{"compound": "LiNiO2", "space_group": "#14", "method": "r2SCAN", "theoretical bandgap energy [eV]": 0.8, "experiment": "LiNiO2 (R-3m): band gap = 0.4 eV (powder)"}